First-principles data

| crystal | symmetry | system | functional | remark | result | observed |
|---|---|---|---|---|---|---|
| σ-Ta2Al | P42/mnm | at 2.5 GPa | DFT (r2SCAN) | - | DOS near EF (about ±0.4 eV) 0.564 states/eV per atom | - |
| trigonal SrCd2Sb2 | P-3m1 | - | MACE-MPA-0 (machine-learned potential) | - | average volume per atom 31 Å³ per atom | volume = 30.04 Å³/atom (diffraction) |
| monoclinic RbKCrF5 | C2/m | - | PBE+U | - | maximum local spin moment 2.900 μ_B | - |
| t-Te | - | +2% biaxial strain in the (0001) plane | DFT (PBE) | - | average volume per atom 36 Å³ per atom | unstrained Te (P3121): volume = 33.94 Å³/atom (diffraction) |
| rhombohedral SnIn2ZrO6 | R32 | - | MACE-MPA-0 (machine-learned potential) | without LO-TO splitting | maximum zone-center phonon frequency (no LO-TO splitting) 597 1/cm | - |
| tetragonal PtPbSeTe | P4/mmm | - | DFT (PBEsol) | - | elastic constant C33 176.3 GPa; elastic constant C44 12.20 GPa; Poisson's ratio (Hill) 0.328 | - |
| Sc2Ta2Al3 | P6/mmm | - | PET-OMat-S (machine-learned potential) | - | incompressibility 108 GPa | - |
| AgNbO3 | Cmcm | - | DFT (PBEsol) | - | average volume per atom 12 Å³ per atom | AgNbO3 (Pbcm): volume = 12.15 Å³/atom (292 K, diffraction) |